Calculated properties

[HSE06@PBE] ZrHfP2Cl2 [No. 6], 2D sheet, layer number N = 1 (remark: doubtful): conduction band minimum below the vacuum level = 4.2 eV
[MACE-MPA-0 (machine-learned potential)] PdAg2O2(100) [No. 71], slab thickness = 9.2 Å: surface energy = 1.1 J/m^2
[PET-OMat-S (machine-learned potential)] LaKC4 [No. 5], point defect Va_La^{×}, 24-site supercell, all Δμ = 0 relative to the elemental phases: formation enthalpy = 5.0 eV
[PBE] rock-salt scandium monosulfide(001) [No. 225], slab thickness = 10.3 Å: density of states N(E) averaged over approximately EF ± 0.2 eV = 0.640 states/eV per atom
[PBE+D3(BJ)] ordered Cd0.5Zn0.5Cl2 [No. 12], 2D sheet, N = 2 layers: conduction band minimum below the vacuum level = 3.9 eV
[HSE06+D3(BJ)] HgZn5Se2Te4 [No. 156]: calculated largest energy gap near the Fermi level = 0.534 eV, calculated energy gap between occupied and unoccupied states = 0.534 eV
[PBE] GaAl [Aem2]: density of states N(E) averaged over approximately EF ± 0.2 eV = 0.169 states/eV per atom
[PBEsol] Cd3Se2Te(10-10) [No. 186], slab thickness = 11.4 Å: ionization potential (IP) = 5.3 eV
[PBE] Sr2AgO4 [I4/mmm], (001) surface, 12.5 Å film (remark: doubtful): density of states N(E) averaged over approximately EF ± 0.2 eV = 0.184 states/eV per atom
[SevenNet-0+D3(BJ) (machine-learned potential)] tantala [No. 65]: cell volume per atom = 14 Å³ per atom; vs measured: Ta2O5 (Pmmm): volume 12.73 Å³/atom (diffraction)
[PBE] BiCuAu(100) [No. 129], slab thickness = 10.5 Å: density of states N(E) averaged over approximately EF ± 0.2 eV = 0.366 states/eV per atom
[EAM (force field)] dhcp aluminum(0001) [No. 194], slab thickness = 11.8 Å: surface energy = 0.6 J/m^2; vs measured: Al (Fm-3m): mean surface energy 1.08 J/m² (polycrystal)
[PBEsol] NiPt2Co4(100) [No. 12], slab thickness = 8.5 Å: mean nearest-neighbour distance = 2.414 Å, film thickness (nucleus to nucleus) = 7.312 Å, minimum atomic pair distance r_min = 2.322 Å
[r²SCAN] ordered Sn0.2Ge0.1Si0.7 [No. 44], point defect Ge_Si^{×} (site 4 of 7), 30-site supercell, all Δμ = 0 relative to the elemental phases: formation enthalpy = 0.0 eV
[LDA] ordered TiSi0.5Ge1.5(100) [No. 5], slab thickness = 6.5 Å: density of states N(E) averaged over approximately EF ± 0.2 eV = 0.637 states/eV per atom
[rev-vdW-DF2] Sn2GeSe6 [P-3m1] (remark: doubtful: the average over energy may be far from the value at the Fermi level itself, and can even change the other way): density of states N(E) averaged over approximately EF ± 0.4 eV = 0.322 states/eV per atom
[PBEsol] Sn5GeSi6P12, sheet (remark: doubtful): ionization potential (IP) = 5.6 eV
[r²SCAN] Co3CrS4Br4, 2D sheet: ionization potential (IP) = 6.2 eV
[PBE] MgCdZn2Se2S2 [Cm]: electron effective mass = 0.15 m0
[PW91] SiGe [Cm], In substituting for Si (site 4 of 5), 1 in 15 (remark: doubtful: it includes the strain energy of another functional's geometry): energy of substitution = 0.8 eV
[PBE] CrMoW2N4 [No. 164], point defect O_N (next to 3 Cr and 3 W), 6.25% O substitution (remark: doubtful): density of states N(E) averaged over approximately EF ± 0.4 eV = 0.530 states/eV per atom
[PBEsol] Co6NbGe6(10-11) [No. 191], slab thickness = 3.7 Å: surface energy = 1.8 J/m^2
[PBE] TaSiC2 [R3m], (11-20) surface, 8.0 Å film: electron work function = 4.1 eV
[PBE] Bi2AgIrLu2 [No. 160], point defect Lu_Ag^{×}, 24-site supercell, all Δμ = 0 relative to the elemental phases (remark: doubtful: it includes the strain energy of another functional's geometry): formation enthalpy = 3.0 eV
[MACE-MPA-0 (machine-learned potential)] ordered SnAs0.75P0.25 [No. 221], point defect Te_P, sublattice concentration 1/4: energy of substitution = -0.6 eV
[PBEsol] ordered Cd0.25Mg0.75O [No. 6], point defect Va_Cd^{×}, 32-site supercell, all Δμ = 0 relative to the elemental phases: formation enthalpy = 5.1 eV
[PBE] Pb4AuRh(100) [No. 97], slab thickness = 7.0 Å: density of states N(E) averaged over approximately EF ± 0.2 eV = 0.508 states/eV per atom
[PBE+D3(BJ)] Ga4Te3S [P3m1], under -2% of biaxial strain in the (0001) plane: lattice constant a = 3.895 Å, lattice constant c = 16.45 Å
[WC] In5P2AsSb2(11-20) [No. 160], slab thickness = 4.4 Å: ionization potential (IP) = 5.1 eV
[r2SCAN+D4] indium monoselenide [No. 160], 2D sheet, N = 3 layers: conduction band minimum below the vacuum level = 4.5 eV; vs measured: InSe (layered, R3m): electron affinity 4.45 eV (few layers)
[SCAN] Al6O [R-3m] (remark: doubtful: it includes the strain energy of another functional's geometry): formation energy = -0.5 eV/atom
[PET-OMAD-S (machine-learned potential)] TlBiSeTe [R3m], (11-20) surface, 8.7 Å film: surface energy = 0.3 J/m^2